DFT results

| crystal | space group | system | theory | remark | result | measured |
|---|---|---|---|---|---|---|
| cubic MoBaO3 | - | Ba(Mo)^{×} center, 35-atom simulation cell, with respect to the elemental phases | DFT (PBEsol) | - | defect formation enthalpy ΔH_f 2.43 eV | - |
| AlSc3N4 | Pm-3m, no. 221 | - | PET-OMAD-S+D3(BJ) (machine-learned potential) | - | cell volume per atom 10.3 Å³ per atom | - |
| Ge2SSe | P2_1/m, no. 11 | - | hybrid DFT (HSE06) | - | computed E_g^dir 1.634 eV | Ge2SSe (alloy, Pnma): smallest direct gap 1.38 eV (polarised absorption and photoreflectance) |
| ZnCu(10-10) surface | R-3m, no. 166 | slab thickness = 5.3 Å | DFT (PBEsol) | - | E_surf 1.39 J/m2 | - |
| α-quartz GeO2 | P3221 | neutral O interstitial, 27-atom cell, O-rich | DFT (PBEsol) | - | defect formation enthalpy ΔH_f 1.77 eV | - |
| Sn4CuAu3(100) surface | C2/m, no. 12 | slab thickness = 5.5 Å | DFT (PBE) | - | E_surf 0.74 J/m2 | - |
| PtPdZn2 | Cmcm | (001) surface, 8.1 Å film | DFT (PBEsol) | - | mean nearest-neighbor separation 2.604 Å; z_max − z_min of the slab's atomic positions 6.198 Å; minimum atomic pair distance r_min 2.583 Å | - |
| Ga3In2P2As3 | Cm, no. 8 | - | DFT (PBEsol) | - | cell volume per atom 23.6 Å³ per atom | - |
| HfZrN2 | P4/mmm | - | WC | doubtful: it includes the strain energy of another functional's geometry | formation energy from the elements -1.91 eV per atom | - |
| Zn3Cd2MgO6 | Cm, no. 8 | - | r2SCAN+D3(BJ)-ATM | - | cell volume per atom 13.1 Å³ per atom | - |
| Ni3Pt2Co3 | P4mm, no. 99 | - | MACE-MPA-0 (machine-learned potential) | - | G_H 106.3 GPa; Young's modulus (Voigt–Reuss–Hill average) 273.2 GPa; elastic modulus C11 319.3 GPa; elastic modulus C12 157.0 GPa; elastic modulus C13 163.8 GPa; elastic modulus C33 299.6 GPa | - |
| Cd2BaP2(11-20) surface | P-3m1, no. 164 | slab thickness = 6.7 Å | DFT (PBE) | - | VBM depth below vacuum 3.84 eV | - |
| Nb2SC MAX phase(11-20) surface | P6_3/mmc, no. 194 | slab thickness = 6.5 Å | DFT (PBEsol) | - | near-Fermi-level density of states (DOS, window half-width ≈ 0.2 eV) 0.797 states/eV per atom | - |
| InN(110) surface | F-43m, no. 216 | slab thickness = 3.5 Å | DFT (LDA) | - | VBM depth below vacuum 5.79 eV | - |
| CuCaO2 | P4/mmm, no. 123 | V(Cu)^{×} center, 32-site supercell | DFT (LDA) | - | average displacement of first-nearest-neighbor atoms away from the defect site 0.099 Å; maximum host-atom displacement Δr_max 0.130 Å | - |
| Rh2SiGe(010) surface | Pmc2_1, no. 26 | slab thickness = 12.9 Å | PET-OMAD-S (machine-learned potential) | - | E_surf 2.40 J/m2 | - |
| 2H-AlN(10-10) surface | - | slab thickness = 10.8 Å | PBE+D4 | - | CBM depth below vacuum 2.91 eV | AlN (P63mc): electron affinity 1.9 eV |
| BeAuSb | Cmc2_1, no. 36 | Hg(Au) center, substituted fraction x = 1/8 | DFT (PBEsol) | - | near-Fermi-level density of states (DOS, window half-width ≈ 0.4 eV) 0.220 states/eV per atom | - |
| rock-salt HfN | Fm-3m | (001) surface, 6.8 Å film | AM05 | - | near-Fermi-level density of states (DOS, window half-width ≈ 0.2 eV) 0.251 states/eV per atom | - |
| SnZr2HfSe8 | C2/m, no. 12 | - | PBE+D3(BJ) | - | near-Fermi-level density of states (DOS, window half-width ≈ 0.4 eV) 0.171 states/eV per atom | - |
| TaW2(10-10) surface | P-3m1, no. 164 | slab thickness = 3.9 Å | DFT (PBEsol) | - | electron work function 4.42 eV | - |
| Hf2GeSiO8 | Pm, no. 6 | - | SevenNet-l3i5+D3(BJ) (machine-learned potential) | - | formation energy from the elements -2.81 eV per atom | - |
| Hf2S | P6_3/mmc, no. 194 | N(i)^{×} center, Hf-rich environment, 24 atoms per supercell | DFT (PBEsol) | - | defect formation enthalpy ΔH_f -3.92 eV | - |
| alpha-Fe | - | - | DFT (PBEsol) | - | unit cell dimension a 2.787 Å | a = 2.866 Å (298 K, diffraction) |